Calculated properties

Ga<sub>6</sub>N<sub>2</sub>P<sub>3</sub>As (space group Cm, no. 8) by r2SCAN → average volume per atom 17.3 A^3/atom
Y3RuSn3Ge2 (space group P-62m) by r2SCAN → average volume per atom 22.4 A^3/atom
ordered ZnS<sub>0.25</sub>Se<sub>0.75</sub> (space group Pm, no. 6) by PBEsol → average volume per atom 21.6 A^3/atom
Pb<sub>2</sub>ZrTiO<sub>6</sub> (lead zirconate titanate 50/50) (space group P4/mmm, no. 123) by PBEsol → average volume per atom 13.2 A^3/atom
ordered Sr<sub>0.5</sub>Ca<sub>0.5</sub>P<sub>2</sub> (space group C2, no. 5) by r2SCAN → average volume per atom 22.5 A^3/atom
CsMg<sub>4</sub>SbAs<sub>2</sub> (space group P4/mmm, no. 123) by MACE-MPA-0+D3(BJ) (machine-learned potential) → average volume per atom 27.8 A^3/atom
TlC<sub>4</sub>O<sub>2</sub>F<sub>2</sub> (space group P-1, no. 2), -0.75% uniaxial deformation along [010] by PBEsol → average volume per atom 13.7 A^3/atom [experimental value: unstrained TlC4O2F2 (P-1): volume = 13.59 Å³/atom (293 K, diffraction)]
CoPSe (cobalt phosphoselenide) (space group P2<sub>1</sub>/c, no. 14), ε<sub>biax</sub> = +1.2% in the (100) plane by PBEsol → average volume per atom 14.7 A^3/atom